DFT results

Formula, Space group, Case, Functional, Remark, V/N [Å^3/atom], measured
WHfS3Te, "P3m1, No. 156", at p = 1 GPa, PBE+D3(BJ), -, 20, -
CaTa2O6, "P42/mnm, No. 136", -, SevenNet-0 (machine-learned potential), -, 13, CaTa2O6 (Pnma): volume 12.41 Å³/atom (diffraction)
CSi2, "Cm, No. 8", -, GGA-PBEsol, -, 13, -
LiIrIn2, "Fm-3m, No. 225", -, vdW-DF-cx, -, 17, volume 16.88 Å³/atom (diffraction)
ZrNbRu2Si2, "Pm, No. 6", -, SCAN, -, 15, -
Re3Pd5, Pmm2, -, LDA, -, 14, -
AlB4N3As2, Cm, -, rev-vdW-DF2, -, 13, -
NiWO4, "Cmmm, No. 65", ferromagnetic (001) sheets with alternating magnetization, rev-vdW-DF2, -, 11, NiWO4 (P2/c): volume 10.65 Å³/atom (diffraction)
CrMo7N8, "P3m1, No. 156", -, MACE-MPA-0 (machine-learned potential), doubtful, 10, -
CdMnO2, "R-3m, No. 166", at p = 10 GPa, GGA-PBE, -, 12, -
Ti5C2N3, "R-3m, No. 166", -, r²SCAN, -, 10, -
FeCo2Mn, "P4mm, No. 99", -, SevenNet-0 (machine-learned potential), -, 10, -
ordered MoS1.5Se0.5, "P3m1, No. 156", -, PBE+D3(BJ), -, 18, -
EuAg3Hg2, "Cmmm, No. 65", -, GGA-PBEsol, -, 22, -
Y3GeN3O2, "Fmm2, No. 42", ε_biax = +0.75% in the (001) plane, CHGNet 0.3.0 (machine-learned potential), -, 13, -
ordered MoS1.25Se0.75, "Pm, No. 6", "Pm ordering, 55% unlike pairs", LDA, -, 18, -